{"formula": "PdVSe4", "sg": "P-3m1", "xc": "PBEsol", "computed band gap [eV]": 0.0}
{"formula": "211 MAX phase Nb2AlC", "experimental value": "band gap = 0 eV (a metal, no gap)", "xc": "r²SCAN", "computed band gap [eV]": 0.0}
{"formula": "tetragonal CaMg4Te5", "sg": "I-4", "xc": "HSE06", "computed band gap [eV]": 3.4}
{"formula": "orthorhombic molybdenum tetrafluoride", "sg": "Fdd2", "xc": "r2SCAN+U+rVV10", "computed band gap [eV]": 2.1}
{"formula": "triclinic La3TiO6", "sg": "P-1", "xc": "r2SCAN+U", "computed band gap [eV]": 1.5}
{"formula": "aragonite (calcium carbonate)", "xc": "HSE06", "computed band gap [eV]": 6.2}
{"formula": "monoclinic tetrafluoroethylene", "sg": "P21/c", "xc": "HSE06", "computed band gap [eV]": 6.5}
{"formula": "tetragonal ZrNb3Fe8", "sg": "I-42d", "xc": "r²SCAN", "computed band gap [eV]": 0.0}
{"formula": "monoclinic LaAgMgSe3", "sg": "Pc", "xc": "r²SCAN", "computed band gap [eV]": 0.0}
{"formula": "monoclinic Sr2CrOsO6", "sg": "C2/m", "xc": "r2SCAN+U", "computed band gap [eV]": 1.1}
{"formula": "trigonal ordered Mg0.5Zn0.5Se", "sg": "P3m1", "xc": "HSE06", "computed band gap [eV]": 2.3}
{"formula": "hexagonal CdBe2O3", "sg": "P61", "xc": "r²SCAN", "computed band gap [eV]": 3.0}
{"formula": "monoclinic Ra2PbMoO6", "sg": "C2/m", "xc": "HSE06", "computed band gap [eV]": 2.4}
{"formula": "orthorhombic Cs2HgS2", "sg": "Cmmm", "xc": "HSE06", "computed band gap [eV]": 3.0}
{"formula": "orthorhombic NiCoRuO4", "sg": "Imma", "xc": "r2SCAN+U", "computed band gap [eV]": 0.3}
{"formula": "CuMoO3", "sg": "P-6m2", "xc": "r²SCAN", "computed band gap [eV]": 0.0}